{"formula": "AlIn3N4", "sg": "Cm", "case": "oxygen atom occupying a nitrogen lattice site (site 3 of 4), 1-in-16 replacement", "xc": "DFT (PBEsol)", "a [Å]": 12.63, "cell parameter along the b axis [Å]": 3.417, "c-axis lattice parameter [Å]": 5.959, "average distance from the impurity site to the 4 nearest atoms [Å]": 2.163, "volumetric strain based on volume per atom [%]": 0.642}
{"formula": "L12 Pt3Cu", "sg": "Pm-3m", "xc": "DFT (PBE)", "a [Å]": 3.894}
{"formula": "Ta2NbVO10", "sg": "Pm", "xc": "DFT (PBEsol)", "a [Å]": 3.899, "cell parameter along the b axis [Å]": 3.786, "c-axis lattice parameter [Å]": 12.67, "conventional unit cell angle β [deg]": 90.06}
{"formula": "proustite (Ag3AsS3)", "xc": "DFT (PBEsol)", "a [Å]": 10.63, "c-axis lattice parameter [Å]": 8.776, "theoretical density [g cm⁻³]": 5.737, "⟨dNN⟩ [Å]": 2.349, "avg. distance from As to its 3 NNs [Å]": 2.301, "expt.": "a = 10.816, c = 8.695 Å (proustite), density 5.6 g/cm³ (proustite, 293 K)"}
{"formula": "SnCdO3", "sg": "C2/m", "case": "nitrogen atom occupying an oxygen lattice site (next to 3 Cd and 1 Sn), 16.7% N substitution", "xc": "DFT (PBEsol)", "a [Å]": 12.05, "cell parameter along the b axis [Å]": 3.256, "c-axis lattice parameter [Å]": 7.295, "average distance from the impurity site to the 4 nearest atoms [Å]": 2.189, "volumetric strain based on volume per atom [%]": -0.052}
{"formula": "Al2V3TiC2", "sg": "P3m1", "xc": "r2SCAN meta-GGA", "a [Å]": 2.918, "c-axis lattice parameter [Å]": 13.30}
{"formula": "YBi2O4Cl", "sg": "P4/mmm", "xc": "DFT (PBE)", "a [Å]": 3.895, "c-axis lattice parameter [Å]": 9.084, "expt.": "a = 3.85, c = 8.884 Å (synchrotron powder XRD)"}
{"formula": "InScYN3", "sg": "P3m1", "case": "calcium atom occupying an yttrium lattice site (site 1 of 2), 1-in-6 replacement", "xc": "DFT (PBEsol)", "a [Å]": 3.319, "c-axis lattice parameter [Å]": 15.89, "average distance from the impurity site to the 6 nearest atoms [Å]": 2.404, "volumetric strain based on volume per atom [%]": -0.070}
{"formula": "AlIn2AsSb2", "sg": "P3m1", "case": "tin atom occupying an antimony lattice site (next to 1 Al and 3 In), 1-in-8 replacement", "xc": "r2SCAN meta-GGA", "a [Å]": 4.402, "c-axis lattice parameter [Å]": 11.03, "average distance from the impurity site to the 4 nearest atoms [Å]": 2.725, "volumetric strain based on volume per atom [%]": -0.281}
{"formula": "Cd3S2Se", "sg": "P3m1", "xc": "DFT (PBE)", "a [Å]": 4.249, "c-axis lattice parameter [Å]": 20.78}
{"formula": "ScInGa2O6", "sg": "P-3m1", "xc": "DFT (PBEsol)", "a [Å]": 3.308, "c-axis lattice parameter [Å]": 11.86}
{"formula": "AlInN2", "sg": "Cm", "xc": "r2SCAN meta-GGA", "a [Å]": 12.12, "cell parameter along the b axis [Å]": 3.306, "c-axis lattice parameter [Å]": 5.783, "theoretical density [g cm⁻³]": 5.496, "⟨dNN⟩ [Å]": 1.958, "conventional unit cell angle β [deg]": 117.7}
{"formula": "Pt5Au3", "sg": "I4/mmm", "case": "Pd substituting for Au (next to 4 Au and 8 Pt), 1 in 12", "xc": "DFT (PBE)", "a [Å]": 5.667, "c-axis lattice parameter [Å]": 8.140, "average distance from the impurity site to the 12 nearest atoms [Å]": 2.831, "volumetric strain based on volume per atom [%]": -0.491}
{"formula": "TlPd2Li", "sg": "I4/mmm", "xc": "DFT (PBE)", "a [Å]": 4.183, "c-axis lattice parameter [Å]": 7.603, "expt.": "a = 4.137, c = 7.318 Å (ternary variant of Al3Ti type)"}
{"formula": "ZnCd4Te5", "sg": "Imm2", "xc": "DFT (PBE)", "a [Å]": 4.596, "cell parameter along the b axis [Å]": 23.03, "c-axis lattice parameter [Å]": 6.512, "theoretical density [g cm⁻³]": 5.556, "⟨dNN⟩ [Å]": 2.782, "minimum nearest-neighbour distance [Å]": 2.677}
{"formula": "Al2CTe", "sg": "R3m", "xc": "DFT (PBE)", "a [Å]": 3.663, "c-axis lattice parameter [Å]": 20.21, "theoretical density [g cm⁻³]": 4.105, "⟨dNN⟩ [Å]": 2.158, "minimum nearest-neighbour distance [Å]": 1.947}
{"formula": "ZnMgSe2", "sg": "P3m1", "case": "gallium atom occupying a magnesium lattice site, 11.1% Ga substitution", "xc": "r2SCAN meta-GGA", "a [Å]": 4.105, "c-axis lattice parameter [Å]": 6.747, "average distance from the impurity site to the 4 nearest atoms [Å]": 2.554, "volumetric strain based on volume per atom [%]": 0.401}
{"formula": "zincblende ZnS", "sg": "F-43m", "case": "phosphorus atom occupying a sulfur lattice site, 6.25% P substitution", "xc": "DFT (PBE)", "a [Å]": 5.442, "average distance from the impurity site to the 4 nearest atoms [Å]": 2.317, "volumetric strain based on volume per atom [%]": 0.110}
{"formula": "TiNiCd", "sg": "P-62m", "case": "Au substituting for Ni (next to 3 Cd, 2 Ni and 6 Ti), 16.7% Au", "xc": "DFT (PBEsol)", "a [Å]": 7.531, "c-axis lattice parameter [Å]": 2.795, "average distance from the impurity site to the 11 nearest atoms [Å]": 2.799, "volumetric strain based on volume per atom [%]": 2.416}
{"formula": "CaMg2Bi2", "sg": "P-3m1", "xc": "DFT (PBEsol)", "a [Å]": 4.735, "c-axis lattice parameter [Å]": 7.594, "theoretical density [g cm⁻³]": 5.706, "⟨dNN⟩ [Å]": 2.987, "minimum nearest-neighbour distance [Å]": 2.915, "expt.": "a = 4.724 Å (trigonal CaAl2Si2-type, 300 K, powder XRD), density 5.8 g/cm³ (Al2CaSi2 type, direct density measurement)"}
{"formula": "fluorite-type PtGa2", "sg": "Fm-3m", "case": "Zn substituting for Ga, 1 in 16", "xc": "DFT (PBEsol)", "a [Å]": 5.926, "average distance from the impurity site to the 4 nearest atoms [Å]": 2.593, "volumetric strain based on volume per atom [%]": -0.220}
{"formula": "TiSnS2Se2", "sg": "P3m1", "case": "Sb substituting for Ti, 1 in 4", "xc": "r²SCAN+D3(BJ)", "a [Å]": 3.674, "c-axis lattice parameter [Å]": 12.01, "average distance from the impurity site to the 6 nearest atoms [Å]": 2.638, "volumetric strain based on volume per atom [%]": 3.074}
{"formula": "VHfO4", "sg": "Pmn2_1", "case": "antimony atom occupying a vanadium lattice site, 1-in-4 replacement", "xc": "r2SCAN meta-GGA", "a [Å]": 3.140, "cell parameter along the b axis [Å]": 9.349, "c-axis lattice parameter [Å]": 4.668, "average distance from the impurity site to the 6 nearest atoms [Å]": 1.996, "volumetric strain based on volume per atom [%]": 2.415}
{"formula": "Pb3Ba", "sg": "Pm-3m", "xc": "r2SCAN meta-GGA", "a [Å]": 5.108, "theoretical density [g cm⁻³]": 9.457, "⟨dNN⟩ [Å]": 3.612, "avg. distance from Ba to its 12 NNs [Å]": 3.612, "expt.": "Pb3Ba (Mg3In type, R-3m): density 9.62 g/cm³ (single crystal, X-ray density, single-crystal X-ray diffraction)"}
{"formula": "Zn2PI", "sg": "R3m", "xc": "DFT (PBEsol)", "a [Å]": 4.030, "c-axis lattice parameter [Å]": 21.43, "theoretical density [g cm⁻³]": 4.772, "⟨dNN⟩ [Å]": 2.393, "minimum nearest-neighbour distance [Å]": 2.248}
{"formula": "Ga5CoY", "sg": "P4/mmm", "xc": "DFT (PBE)", "a [Å]": 4.229, "c-axis lattice parameter [Å]": 6.841, "expt.": "a = 4.213, c = 6.793 Å (HoCoGa5-type tetragonal, single crystal, 296 K, single-crystal X-ray diffraction)"}
{"formula": "Cd5S4Se", "sg": "R3m", "xc": "r2SCAN meta-GGA", "a [Å]": 4.191, "c-axis lattice parameter [Å]": 51.37}
{"formula": "Mn3P2", "sg": "C2/m", "xc": "DFT (PBE)", "a [Å]": 12.07, "cell parameter along the b axis [Å]": 3.245, "c-axis lattice parameter [Å]": 8.337}
{"formula": "GaNi6Si", "sg": "P4/mmm", "case": "cobalt atom occupying a nickel lattice site (next to 4 Ga and 8 Ni), 1-in-24 replacement", "xc": "DFT (PBEsol)", "a [Å]": 3.495, "c-axis lattice parameter [Å]": 6.997, "average distance from the impurity site to the 12 nearest atoms [Å]": 2.498, "volumetric strain based on volume per atom [%]": 0.043}
{"formula": "SrBa2Si6", "sg": "P-1", "case": "rubidium atom occupying a barium lattice site, 1-in-8 replacement", "xc": "DFT (PBEsol)", "a [Å]": 4.011, "cell parameter along the b axis [Å]": 5.198, "c-axis lattice parameter [Å]": 10.56, "average distance from the impurity site to the 18 nearest atoms [Å]": 3.669, "volumetric strain based on volume per atom [%]": 0.568}
{"formula": "Zn4AuY", "sg": "P6/mmm", "xc": "DFT (PBE)", "a [Å]": 4.420, "c-axis lattice parameter [Å]": 6.314, "theoretical density [g cm⁻³]": 8.509, "⟨dNN⟩ [Å]": 2.702, "minimum nearest-neighbour distance [Å]": 2.552}
{"formula": "AgAl6", "sg": "C2/m", "xc": "DFT (PBEsol)", "a [Å]": 8.828, "cell parameter along the b axis [Å]": 4.066, "c-axis lattice parameter [Å]": 6.411, "conventional unit cell angle β [deg]": 96.50}